First-principles data

crystal; space group; system; functional; remark; result; experimental value
Ge9Pb7; P3m1, No. 156; lattice fixed to that of Sn7Ge9; HSE; -; calculated bandgap 0.00 eV; -
PdFeOTe; P4/nmm; at 1.5 GPa; mBEEF; doubtful: it relaxed to a cell whose proportions differ from the given one's by over 8%; "DOS near E_F (about ±0.2 eV) 0.419 states/eV per atom; spin polarisation near the Fermi level -34.52 %; maximum spin magnetic moment on a single atom 3.822 μ_B"; -
Ru3TaW; Cmcm, No. 63; -; MS-PBEl; -; mean atomic volume 15.2 Å³/atom; -
ClCsLi2Se; I4mm, No. 107; -; r²SCAN; doubtful; orientationally averaged effective hole mass (harmonic average) 1.983 m_e; -
Ag2CdSc3; P4/mmm, No. 123; -; GGA-PBEsol; -; DOS near E_F (about ±0.2 eV) 0.887 states/eV per atom; -
15R-zinc(II) sulfide; -; +1.6% biaxial strain parallel to (0001); GGA-PBEsol; without LO-TO splitting; ω_max(Γ) 332 cm-1; unstrained ZnS (F-43m): highest zone-centre phonon 278 cm⁻¹ (at 16 K, by Raman scattering)
Li2AlGaSe4; I-4; -; PET-OMAD-S (machine-learned potential); -; "second-order elastic constant C44 24.90 GPa; ν_H 0.307; longitudinal wave velocity of the polycrystalline aggregate 3.944 km/s; polycrystalline transverse sound velocity 2.081 km/s; Θ_D (elastic) 243.8 K"; -
2H-CuO2Y; P63/mmc, No. 194; [0001] axis strained uniaxially by -0.8%; HSE; -; calculated bandgap 3.93 eV; unstrained CuO2Y (phase not stated): optical gap 3.5 eV